First-principles data

anatase titanium(IV) oxide by WC → mean atomic volume 11.4 Å³ per atom; vs experimental value: volume 12.01 Å³/atom (diffraction)
Ni6Ge2Si in P-6 by DFT (PBEsol) → mean atomic volume 11.3 Å³ per atom
Li8HfO6 (lithium hafnium oxide) in R-3, at p = 6 GPa by DFT (PBEsol) → mean atomic volume 8.3 Å³ per atom
SnGeSi6 in R3m by PET-OMat-S (machine-learned potential) → mean atomic volume 22.4 Å³ per atom
Ba2TiSnO6 (barium titanium tin oxide) in Pmm2, +1.6% [001] uniaxial strain by DFT (PBE) → mean atomic volume 14.1 Å³ per atom
TiTaRu2 in Fm-3m by DFT (PBEsol) → mean atomic volume 14.8 Å³ per atom
SiSn in P2/c by DFT (PBE) → mean atomic volume 22.1 Å³ per atom
NaBiZrTiO6 in Cm by r2SCAN meta-GGA → mean atomic volume 15.9 Å³ per atom
Ba2ZrPbO6 in P4/mmm by MACE-MPA-0 (machine-learned potential) → mean atomic volume 15.9 Å³ per atom
Cd2SeTe in P3m1 by Stillinger-Weber (force field) → mean atomic volume 30.7 Å³ per atom
Fe2CoPt in Amm2, +3% uniaxial strain along [001] by MACE-MPA-0 (machine-learned potential) → mean atomic volume 13.0 Å³ per atom
CsGeCl3 (cesium trichlorogermanate) in R3m by DFT-LDA → mean atomic volume 27.4 Å³ per atom
InAlSb2 (indium aluminum antimonide) in R3m, at p = 8 GPa by MACE-MPA-0 (machine-learned potential) → mean atomic volume 28.8 Å³ per atom
IrFe7O12 (iridium iron oxide) in C2/m by PBE+U → mean atomic volume 10.7 Å³ per atom
MgGeN2 (magnesium germanium nitride) in R3m, at p = 12 GPa by PET-OMat-S (machine-learned potential) → mean atomic volume 11.4 Å³ per atom
LiBaF3 in Pm-3m by DFT (PBEsol) → mean atomic volume 12.5 Å³ per atom